YAl₃ (yttrium trialuminide) in P6₃/mmc, #194; r2SCAN meta-GGA; theoretical density 3.63 g cm⁻³; energy of cohesion 4.13 eV atom⁻¹; electronic DOS g(EF) 0.442 per eV per atom; vs lab value: YAl3 (phase not stated): density = 3.613 g/cm³ (X-ray density)
Cs2 Ge5 Ni3 in R-3m, #166; r²SCAN+rVV10; E_f -0.14 eV atom⁻¹
O1 Re3 Ta3 in Fd-3m, #227; r2SCAN meta-GGA; K0 294 GPa
Hf3 Mg2 N2 in R-3m, #166; r2SCAN meta-GGA; K0 116 GPa
P1 Pd1 Rh1 in Pnma, #62, (302)-oriented surface; r2SCAN meta-GGA; E_surf 1.51 J m-2
C2 Hf1 V2 in R-3m, #166, neutral carbon monovacancy; r2SCAN meta-GGA; change in net magnetic moment per vacancy 0.00 μ_B
rock salt sodium hydride; HSE06 hybrid DFT; calculated band gap Eg 4.90 eV
In2 N3 Ta2 Ti2 in R-3m, #166, neutral indium monovacancy, In-rich; r2SCAN meta-GGA; defect formation energy 0.69 eV
Co1 Th1 in Pm-3m, #221; r2SCAN meta-GGA; E_f -0.03 eV atom⁻¹
Ca3 F10 Si1 in C2/m, #12; r2SCAN meta-GGA; E_f -3.84 eV atom⁻¹
skutterudite-type nickel triphosphide, (100)-oriented surface, no spin; r2SCAN meta-GGA; E_surf 0.88 J m-2
In1 Li3 O8 V2 in C2/m, #12; r2SCAN meta-GGA; K0 81 GPa
Bi25 O40 Ru1 in R3, #146; r2SCAN meta-GGA (remark: the magnetic order is undecided); net magnetization 0.05 μB per atom
Ge1 Li2 Mg1 in Fm-3m, #225; r2SCAN meta-GGA; cell volume per atom 15.6 Å³/atom
Al6 Ba4 O14 in Cmc2₁, #36; r2SCAN meta-GGA; shear modulus G 36 GPa; E-modulus 93 GPa
Ag3 Au2 Mn1 in C2/m, #12; r2SCAN meta-GGA; cell volume per atom 17.1 Å³/atom
Al1 Pt2 Zr1 in P6₃/mmc, #194, (11-20)-oriented surface; r2SCAN meta-GGA; E_surf 2.03 J m-2
TiTaS4 in C2/c; rev-vdW-DF2; E_f -1.24 eV atom⁻¹
KCa7InSn6Te7O42 in P3, ion: Mn2+; a hybrid's calculation of manganese's light (HSE06 ΔSCF on r²SCAN+U's structure, scaled to measurement); Mn²⁺ emission energy 2.52 eV
Co1 Li1 P1 in Pnma, #62; r2SCAN meta-GGA; theoretical density 4.55 g cm⁻³; E_compound − E_competing phases -17 meV/atom; energy of cohesion 3.90 eV atom⁻¹; electronic DOS g(EF) 0.47 per eV per atom
Ba1 Cd3 S4 in P2/c, #13; r2SCAN meta-GGA; net magnetization 0.00 μB per atom
Mg4HfSn4GeF30 in P1; HSE06 hybrid DFT; calculated direct band gap 4.86 eV; calculated E_gap with SO coupling 4.78 eV
Sc5Se5S3 in P21, (100) surface; r²SCAN+rVV10; E_surf 0.61 J m-2
MgSnF₆ (magnesium hexafluorostannate) in R-3, #148; r2SCAN meta-GGA; cell volume per atom 13.4 Å³/atom
Hf3 O8 Sn1 in P2, #3; r2SCAN meta-GGA (remark: without LO-TO splitting); highest-frequency Γ mode without LO–TO splitting 775 cm⁻¹
Cu1 N3 Si2 in Cmc2₁, #36; r²SCAN+rVV10; net magnetization 0.00 μB per atom
Hg2 In1 Li1 Te4 in I-42m, #121; the study of doping limits (r²SCAN+rVV10, against HSE06's band edges); p-type doping limit above the VBM 0.48 eV; E_CBM − E_pin for n-type doping 0.18 eV
LiMg14InSeS15 in Cm; HSE06 hybrid DFT; net magnetization 0.00 μB per atom
Cu6 O8 Pt1 in Immm, #71; r²SCAN+U; shear modulus G 30 GPa; E-modulus 83 GPa
CdS (cadmium(II) sulfide) in C2/m, #12; r²SCAN+rVV10; calculated band gap Eg 1.55 eV; vs lab value: CdS (phase not stated): band gap = 2.4 eV (direct, bulk)
SnTaS3 in P-1; r²SCAN+rVV10; E_f -0.92 eV atom⁻¹
Ag1 Na1 Po3 Th1 in Pnma, #62, no spin; r²SCAN+rVV10; theoretical density 8.62 g cm⁻³; energy of cohesion 3.75 eV atom⁻¹